First-principles data

Within rev-vdW-DF2, the (11-20) surface plane of Nb2CP MAX phase (4.9 Å thin film) is found to have an electronic DOS in a window of about ±0.2 eV centered on the Fermi energy of 0.529 states/eV per atom.

CuPt-ordered In2PAs [R3m] was studied in PET-OMat-S (machine-learned potential), where its mean atomic volume equals 28 Å3/atom.

Within DFT-PBE, the (1 0 0) surface plane of B27 TiSi (9.8 Å thin film) is found to have a surface energy γ of 2.3 J/m².

Within PET-OMAD-S (machine-learned potential), TaMoN2 [P-3m1] is found to have a formation energy of -0.9 eV per atom.

Within PW91, HfSi2N4 [I-42d] (remark: doubtful: it includes the strain energy of another functional's geometry) is found to have a formation energy of -1.2 eV per atom.

The (1 1 0) surface plane of BeFeNi2 [P4/mmm] (5.4 Å thin film) was studied in DFT-PBE, where its net magnetic moment μ equals 0.9 μB per atom.

A (001) film of PdAu (about 12 Å thick ({111} on the underlying cubic axes), with Ag for the outermost Pd) was studied in DFT-PBEsol, where its electronic DOS in a window of about ±0.2 eV centered on the Fermi energy equals 0.394 states/eV per atom.

GaAl3As4 [Cm] was studied in HSE06@PBE, where its calculated lowest direct bandgap equals 1.843 eV. Experimentally, Ga0.25Al0.75As (alloy, F-43m) has a smallest direct gap of 2.42 eV (300 K, Schottky barrier photoresponse).

Within PBE0, the Ge_Sc defect in ScAl3O6 [R3] (1 out of 4) is found to have a calculated max. energy gap near EF of 3.516 eV, a calculated occupied-unoccupied gap of 2.147 eV, a total spin magnetic moment of the cell of 1 Bohr magnetons and a highest spin moment of any atom of 0.353 Bohr magnetons.

Sn4SiGe3O16 [Imm2] was studied in DFT (LDA), where its electron band mass equals 0.18 m0.

The H_i (q = 0) defect in β-WSi2 (W-rich case, periodic cell with 27 atoms) was studied in DFT-PBE, where its defect formation energy equals 2.1 eV.

Within MACE-MPA-0 (machine-learned potential), Pd3Pt2NiSi3 [Pm] is found to have a GH of 49.87 GPa, a polycrystalline Young's modulus (Hill) of 137.2 GPa, a max. Γ phonon freq. (computed cell) of 377.7 cm⁻¹, a Poisson's ratio (Voigt–Reuss–Hill average) of 0.376, an isotropic aggregate VP of 4.724 km s⁻¹ and a vt (polycrystal) of 2.108 km s⁻¹.

The (1 0 0) surface plane of Co2GeSi [P21] (13.6 Å thin film) was studied in DFT (LDA) (remark: doubtful: it includes the strain energy of another functional's geometry), where its surface energy γ equals 1.9 J/m².

Within PBE0, a nanosheet of 3R-WS2 [R3m] (3-layer stack) (remark: doubtful) is found to have an E_vac − E_VBM of 5.7 eV. Measurements on WS2 (R3m) find an ionisation energy of 5.74 eV (film, 1 layer).

A nanosheet of Mo4Se5STe2 was studied in hybrid DFT (HSE06) (remark: doubtful), where its E_vac − E_VBM equals 5.6 eV.

A neutral Ge vacancy in GeSi3C3Sn [P3m1] (under -1.5% of biaxial strain in the (0001) plane (on the ordered crystal's own axes), 32-atom cell) was studied in DFT-PBEsol (remark: doubtful), where its electronic DOS in a window of about ±0.4 eV centered on the Fermi energy equals 0.109 states/eV per atom.

Within MACE-MPA-0 (machine-learned potential), CoNiTe4 [P-3m1] is found to have a mean atomic volume of 23 Å3/atom.

Within DFT-PBE, the Cd_Na defect in NaLiBa2H6 [Fm-3m] (1 out of 4) is found to have a substitution energy of 1.5 eV.

Within DFT-PBEsol, the Pb_S (q = 0) defect in rock-salt PbS (S-rich case, periodic cell with 54 atoms) (remark: doubtful) is found to have a defect formation energy of 4.3 eV.

The (0 0 1) surface plane of Mg3Zn2O5 [Immm] (7.5 Å thin film) was studied in PBE0@PBE, where its calculated lowest direct bandgap equals 3.379 eV.

Within rSCAN, Li6VBr4Cl4 [I4/mmm] (remark: doubtful: it includes the strain energy of another functional's geometry) is found to have a formation energy of -1.9 eV per atom.

Within SCAN, the V_Cd (q = 0) defect in a sheet of CdBiO2Cl (periodic cell with 20 atoms) is found to have an E_vac − E_VBM of 7.0 eV.

Within DFT-PBEsol, the (1 0 0) surface plane of ZrTiN [Cmmm] (10.4 Å thin film) is found to have an average nearest-neighbor distance of 2.114 Å, an extent of the slab's atomic coordinates along the surface normal of 9.426 Å and a minimum interatomic distance of 2.001 Å.

Within DFT-PBEsol, the (110) surface of Ru2FePb [Fm-3m] (8.8 Å film) is found to have an average nearest-neighbor distance of 2.557 Å, an extent of the slab's atomic coordinates along the surface normal of 7.613 Å and a minimum interatomic distance of 2.489 Å.

Within PW91, a nanosheet of HfZrS6 [Pm] (2-layer stack) (remark: doubtful) is found to have an E_vac − E_VBM of 6.0 eV.

CsRbO6Cl2 [R3m] was studied in MACE-MPA-0 (machine-learned potential), where its C44 equals 8.43 GPa, its max. Γ phonon freq. (computed cell) equals 928.9 cm⁻¹, its Poisson's ratio (Voigt–Reuss–Hill average) equals 0.294, its isotropic aggregate VP equals 2.709 km s⁻¹, its vt (polycrystal) equals 1.464 km s⁻¹ and its Debye temperature derived from elastic moduli equals 176.2 K.

Within DFT-PBE, the (1 0 0) surface plane of Cu2MnSn [Ama2] (4.3 Å thin film) (remark: not the ground state) is found to have a work function Φ of 4.2 eV.

Within DFT-PBE, the (0001) surface plane of hcp Cd (7.9 Å thin film) is found to have a surface energy γ of 0.2 J/m². As measured, Cd (phase not stated) has a mean surface energy of 0.67 J/m² (573 K).

antiperovskite Ni3CdC was studied in DFT (r2SCAN) (remark: doubtful), where its electronic DOS in a window of about ±0.4 eV centered on the Fermi energy equals 0.630 states/eV per atom.

Within DFT-PBEsol, the (010) surface of HfZrO4 [Pc] (5.0 Å film) is found to have a calculated electronic band gap of 3.5 eV.

Within PBE+D3, Hg substituting for Al in In2AlAs3 [I-4m2] (1 in 5) (remark: doubtful: it includes the strain energy of another functional's geometry) is found to have a substitution energy of 1.4 eV.

Ag3Zn7 [P3m1] was studied in revPBE, where its electronic DOS in a window of about ±0.4 eV centered on the Fermi energy equals 0.247 states/eV per atom.